Ni₄MnCu₃ (I4/mmm); PBE; lattice constant a 5.118 Å; lattice constant c 7.013 Å; density 8.685 g/cm³; mean distance to the nearest neighbour 2.519 Å
Na₄FeO₃ (Cc), spin-restricted; WC (remark: doubtful: it includes the strain energy of another functional's geometry); energy relative to the ferromagnetic start 1520 meV per Fe atom
KHg2 (Imma), -2.4% uniaxial strain along [100]; PBE; density of states within about 0.2 eV of the Fermi level 0.494 states/eV per atom; energy relative to the unstrained cell 0.600 meV/atom; uniaxial stress, positive in tension -0.196 GPa
Cd₅Hg₂SeTe₆ (Imm2), +2% biaxial strain parallel to (001); Stillinger-Weber (force field); energy relative to the unstrained cell 4.865 meV/atom; mean in-plane stress, positive in tension 1.168 GPa
Si₂GeN₄ (P1), under uniaxial strain of +0.5% in the [010] direction; r2SCAN; calculated band gap 4.30 eV
Hf2AuCuSi4 (P-4m2); PW91; density of states within about 0.2 eV of the Fermi level 0.400 states/eV per atom
MnFeB₂ (P2₁/m), +1% biaxial strain parallel to (001); PBEsol; net magnetic moment 0.76 μB/atom; vs observed: unstrained MnFeB2 (alloy, Pnma): saturation moment per atom = 0.6816 μB (magnetometry)
LaBiSc₂O₆ (P3m1), pressure: 2.5 GPa; PBE; volume 13.7 Å³/atom
YInGa₂N₄ (R3m); optB88-vdW (remark: doubtful: it includes the strain energy of another functional's geometry); formation energy -0.44 eV/atom
Y₂AlBN₄ (Cm), pressure: 2.5 GPa; r2SCAN; longest distance from Y to its first shell of neighbours 2.811 Å; change in volume -2.523 %
Mg₂CdZnO₄ (P3m1), P3m1 ordering, 30% unlike pairs; PBEsol; volume 12.9 Å³/atom
AuAlSbCl (R3m), pressure: 1.5 GPa; PBE (remark: doubtful); lattice constant c 20.35 Å
aluminum antimonate (P3₂21); HSE06; calculated band gap 4.42 eV
zinc-blende CuCl (F-43m); GFN1-xTB (tight binding); calculated smallest direct gap 1.755 eV; vs observed: band gap = 3.35 eV (298 K, direct)
MgZnO₂ (I4₁/amd), under uniaxial strain of -0.5% in the [100] direction; PBEsol; lattice constant c 8.530 Å; density 5.301 g/cm³; mean distance to the nearest neighbour 2.100 Å; shortest distance from Zn to its first shell of neighbours 2.108 Å; longest distance from Zn to its first shell of neighbours 2.168 Å; mean transverse strain 0.158 %
nickel tantalate (P1̄), -2% biaxial strain parallel to (001); PBEsol (remark: doubtful); hole mass (harmonic mean over directions) 4.565 m_e
In₃PAs₂ (P3m1); PET-MAD-S 1.6 (machine-learned potential); volume 27.5 Å³/atom
Janus SnSSe (P3m1); GW (G0W0@PBE); calculated band gap 1.36 eV; vs observed: SnSSe (alloy, P-3m1): band gap = 1.59 eV (nanostructure, diffuse reflectance)
Hf₂GeSiO₈ (P3m1); HSE06@PBE; calculated band gap 5.49 eV
SnSiO₄ (Cc); MACE-MPA-0 (machine-learned potential); shear modulus (Hill average) 15.62 GPa; Young's modulus (Hill average) 38.16 GPa; Poisson's ratio (Hill average) 0.222; longitudinal speed of sound in a polycrystal 3.725 km/s; transverse speed of sound in a polycrystal 2.227 km/s; elastic Debye temperature 277.3 K
tetragonal Ba122, under uniaxial strain of +2% in the [110] direction; PBE (remark: doubtful); density of states within about 0.2 eV of the Fermi level 0.611 states/eV per atom; energy relative to the unstrained cell 2.871 meV/atom; uniaxial stress, positive in tension 2.405 GPa
WCrN (P4/nmm); WC (remark: doubtful: it includes the strain energy of another functional's geometry); formation energy -0.41 eV/atom
Ag₆STeI₂ (C2); PBE; volume 26.9 Å³/atom
TaCrN₂ (Imm2); PBE; formation energy -0.79 eV/atom
ScGaAl₄N₆ (Cm); HSE06; calculated smallest direct gap 4.813 eV
MgZn₂O₃ (Cmc2₁), under uniaxial strain of -2% in the [010] direction; SevenNet-0 (machine-learned potential); volume 12.3 Å³/atom
MgCdSn2O4 (Pm); MACE-MPA-0 (machine-learned potential); formation energy -1.58 eV/atom
HfSi₇C₈ (R3m); PBE; formation energy -0.18 eV/atom
Rb₂BrI (P4/mmm); PET-OMAD-S (machine-learned potential); formation energy -1.71 eV/atom
titanium orthosilicate (F4̄3m), fixed ZrSiO₄ cell; PBEsol; bulk modulus 66 GPa
WZ indium phosphide; PBE; calculated band gap 0.50 eV; vs observed: InP (P63mc): band gap = 1.42 eV (nanostructure, 300 K, photoluminescence)
Ca3Cu8 (Im-3m); PBEsol; formation energy -0.09 eV/atom